DFT (r2SCAN) predicts that tetragonal thallium cesium scandium fluoride (Tl2CsScF6) [I4/m] (pressure: 8 GPa) has a theoretical band gap of 4.1 eV.
DFT (PBE) predicts that monoclinic Al2Ga2N3As [Pm] (+2% uniaxial deformation along [100], cell otherwise fixed) has a theoretical band gap of 0.0 eV.
As measured, unstrained Si3N4 (P31c) has an optical gap of 5.6 eV (powder, diffuse reflectance edge). HSE06@PBE gives α-Si3N4 ((10-10) biaxial strain, ε∥ = -2.4%, ε⊥ = 0) a theoretical band gap of 6.0 eV.
As measured, AlSb (F-43m) has a band gap of 1.58 eV (zincblende, 300 K). DFT (PBEsol) predicts that B3 AlSb has a theoretical band gap of 1.2 eV.
GW (G0W0 from PBE) predicts that tetragonal lead hafnium titanium oxide (Pb2HfTiO6) [P4mm] has a theoretical band gap of 3.6 eV.
DFT (LDA) predicts that tetragonal ordered Ta0.75Nb0.25Ru [I4/mmm] has a theoretical band gap of 0.0 eV.
As measured, unstrained CoFe (phase not stated) has a band gap of 0 eV (metallic, no gap). DFT (PBEsol) predicts that CoFe [Cm] (+2.4% uniaxial strain along [100]) has a theoretical band gap of 0.0 eV.
In experiments on Mg0.5Zn0.5O (alloy, P63mc), the band gap is 4.5 eV (film). GW (G0W0 from PBE) predicts that rhombohedral ordered Mg0.5Zn0.5O [R3m] (+1.6% equibiaxial strain in (0001)) has a theoretical band gap of 3.3 eV.
Experiment gives unstrained TiSi (Pnma) a band gap of 0 eV (metallic, no gap). WC gives orthorhombic titanium silicide (TiSi) [Cmmm] (uniaxially strained by +1% along [010]) a theoretical band gap of 0.0 eV.
DFT (PBE) predicts that orthorhombic ordered AlP0.25As0.75 [Amm2] (+0.75% equibiaxial strain in (001)) has a theoretical band gap of 1.3 eV.
In experiments on InS (β, orthorhombic, Pnnm), the band gap is 2.07 eV (indirect). hybrid DFT (HSE06) gives InS [C2/m] a theoretical band gap of 1.4 eV.
WC predicts that monoclinic lanthanum tantalum iron silicide (LaTaFe4Si4) [C2/m] has a theoretical band gap of 0.0 eV.